{"compound": "BeMn₄Se₂Te₃", "space_group": "Cm, no. 8", "method": "PBEsol", "remark": "not the ground state", "wavenumber of the lowest-lying optical phonon at the Brillouin zone centre (negative if imaginary) [cm-1]": 33.62}
{"compound": "CsLi₂F₃", "space_group": "I4/mmm, no. 139", "method": "AK13", "mean electronic dielectric constant ε_∞": 2.124, "directionally averaged long-wavelength refractive index": 1.458, "birefringence n_∥ − n_⊥ relative to the optic axis": -0.007}
{"compound": "CuZnHgBS₄", "space_group": "I-4, no. 82", "method": "r2SCAN", "electron effective mass m* [m₀]": 0.20}
{"compound": "Nb3Ti2Mo4", "space_group": "P-3m1", "system": "on the lattice of Nb3W2Mo4", "method": "PBEsol", "ρ_ph(300 K) in the ab plane [μΩ cm]": 30.19, "phonon-limited resistivity along the c axis at 300 K [μΩ cm]": 30.72, "λ_e-ph": 0.752, "mean free path l_e of conduction electrons at 300 K [nm]": 2.983}
{"compound": "Mg₃Cu₂", "space_group": "P-3m1, no. 164", "method": "r2SCAN", "cell volume per atom [Å³ per atom]": 18.0}
{"compound": "Cu₃AuAg₈", "space_group": "C2/m, no. 12", "method": "LDA (VWN)", "near-Fermi-level density of states (DOS, window half-width ≈ 0.4 eV) [states/eV per atom]": 0.265}
{"compound": "Ti₃WCN", "space_group": "Imm2, no. 44", "method": "PBEsol", "bulk modulus [GPa]": 207}
{"compound": "Mg₄RhPd₂Au", "space_group": "R-3m, no. 166", "system": "-1% uniaxial strain parallel to [0001]", "method": "HISS+SOC", "cell volume per atom [Å³ per atom]": 15.7}
{"compound": "Ba₃La", "space_group": "Cmmm, no. 65", "system": "lattice fixed to that of Ba₃Sr", "method": "HSE06", "remark": "without LO-TO splitting", "highest phonon wavenumber at q = 0 (without LO–TO splitting) [cm-1]": 68}
{"compound": "C₂BiO₃", "space_group": "C2/m, no. 12", "system": "(100)-plane biaxial strain: -1.6%", "method": "rVV10", "strain-induced change in total energy [meV per atom]": 3.024, "half-trace of the in-plane stress tensor (compression negative) [GPa]": -2.178}
{"compound": "full-Heusler TiCo₂Si", "expt.": "saturation moment per atom = 0.4725 μB (polycrystal, 2 K, SQUID-VSM saturation magnetization)", "method": "MS1", "net magnetization [μB per atom]": 0.50}
{"compound": "calcium difluoride (CaF₂)", "space_group": "Fm-3m, no. 225", "expt.": "thermal conductivity = 9.71 W/(m K) (298 K)", "method": "PBEsol", "wavenumber of the lowest-lying optical phonon at the Brillouin zone centre (negative if imaginary) [cm-1]": 249.0, "average lattice thermal conductivity at 300 K [W m-1 K-1]": 8.802, "isotropic average of the lattice thermal conductivity tensor at 300 K in the absence of isotopic disorder [W m-1 K-1]": 8.841}
{"compound": "Au₂AsPSe₈", "space_group": "P1, no. 1", "method": "B3LYP", "theoretical E_g^dir [eV]": 1.831}
{"compound": "Sc₂NiZn", "space_group": "P4/mmm, no. 123", "method": "MACE-MPA-0 (machine-learned potential)", "elastic stiffness constant C44 [GPa]": 48.74, "ν_VRH": 0.267, "longitudinal acoustic velocity (polycrystalline average) [km s⁻¹]": 5.220, "shear sound speed (polycrystalline) [km s⁻¹]": 2.942, "Debye temperature Θ_D from the average sound velocity [K]": 377.0}
{"compound": "Ba₂SrO₃", "space_group": "Immm, no. 71", "system": "-3% uniaxial strain parallel to [010]", "method": "PBEsol", "strain-induced change in total energy [meV per atom]": 7.299, "uniaxial stress σ (positive in tension) [GPa]": -4.205}
{"compound": "CoNi₂Ga", "space_group": "P4/mmm, no. 123", "method": "HSE06", "remark": "doubtful; without LO-TO splitting", "highest phonon wavenumber at q = 0 (without LO–TO splitting) [cm-1]": 274}
{"compound": "YNi₃Zn₂", "space_group": "P6/mmm, no. 191", "system": "lattice fixed to that of YNi₃Cu₂", "method": "BEEF-vdW", "net magnetization [μB per atom]": 0.00}
{"compound": "Hf₂TiSiC₄", "space_group": "P3m1, no. 156", "system": "under 8 GPa pressure", "method": "HSE06", "length of lattice vector a [angstrom]": 3.357, "unit-cell edge length c [angstrom]": 10.82, "calculated density [g cm⁻³]": 7.565, "mean distance to the closest neighbouring atom [angstrom]": 1.992, "shortest C nearest-neighbour distance [angstrom]": 1.881, "distance from carbon to the furthest atom in its first coordination sphere [angstrom]": 2.185}
{"compound": "zinc-blende SiGe", "system": "shear strain of +1.5% between the [001] and [110] directions", "method": "SevenNet-l3i5 (machine-learned potential)", "strain-induced change in total energy [meV per atom]": 0.698, "tangential stress [GPa]": 0.681}
{"compound": "CsKMg₂P₂", "space_group": "P4mm, no. 99", "method": "PET-OMat-S+D3(BJ) (machine-learned potential)", "formation energy per atom [eV atom⁻¹]": -0.67}
{"compound": "MoNi₂Zn", "space_group": "P4/mmm, no. 123", "method": "LDA (VWN)", "near-Fermi-level density of states (DOS, window half-width ≈ 0.2 eV) [states/eV per atom]": 0.718, "average v_F [10⁵ m/s]": 3.548}
{"compound": "BaCaZnBi₂", "space_group": "Cmc2₁, no. 36", "system": "(001)-plane biaxial strain: +1%", "method": "PBEsol", "strain-induced change in total energy [meV per atom]": 1.632, "half-trace of the in-plane stress tensor (compression negative) [GPa]": 0.826}
{"compound": "orthorhombic VIr", "system": "-1.5% [100] uniaxial strain, lateral dimensions fixed", "method": "WC", "remark": "doubtful: the average over energy may be far from the value at the Fermi level itself, and can even change the other way", "near-Fermi-level density of states (DOS, window half-width ≈ 0.2 eV) [states/eV per atom]": 0.621}
{"compound": "VS2", "space_group": "R-3m", "method": "r²SCAN+rVV10", "cell volume per atom [Å³ per atom]": 18.0}